Simulation summary

C₄Ge₂NbSi₅ (space group P3m1, trigonal) by vdW-DF-cx => mean density of states in a window of roughly ±0.4 eV centred on E_F 0.297 states/eV per atom
In6AsPS4 (space group C2/m) by r²SCAN+SOC => mean density of states in a window of roughly ±0.4 eV centred on E_F 0.272 states/eV per atom
As₄NbSe₄Ta₃ (space group Pm, monoclinic) by LDA => mean density of states in a window of roughly ±0.4 eV centred on E_F 0.542 states/eV per atom
AgCa₂In₄Pt (space group Amm2, orthorhombic) by r²SCAN => mean density of states in a window of roughly ±0.4 eV centred on E_F 0.358 states/eV per atom, maximum zone-centre vibrational frequency of the computational cell 186.2 1/cm, mixing energy relative to CaPtIn₂ and CaAgIn₂ in the Cmcm structure 12.79 meV/atom
CuAu-I-type MnPd, -2.25% axial strain along [110] at fixed cross-section by LDA => mean density of states in a window of roughly ±0.4 eV centred on E_F 0.654 states/eV per atom, maximum local spin moment 3.417 Bohr magnetons, strain energy 7.069 meV/atom, σ_uniaxial (tensile > 0) -7.612 GPa [experiment: unstrained MnPd (CuAuI type, P4/mmm): ordered moment = 4.4 μB (for Mn, 298 K, neutron diffraction)]
CoPt (space group Pmma, orthorhombic) by HISS (remark: not the ground state) => mean density of states in a window of roughly ±0.4 eV centred on E_F 0.289 states/eV per atom, maximum local spin moment 2.551 Bohr magnetons [experiment: CoPt (P4/mmm): ordered moment = 1.7 μB (powder, for Co, neutron diffraction)]
Au₄LaPd₆Sr (space group Immm, orthorhombic) by PBEsol (remark: doubtful: the average over energy may be far from the value at the Fermi level itself, and can even change the other way) => mean density of states in a window of roughly ±0.4 eV centred on E_F 0.498 states/eV per atom
Ca₃Pt₆ScY₂ (space group C2, monoclinic) by LDA => mean density of states in a window of roughly ±0.4 eV centred on E_F 0.480 states/eV per atom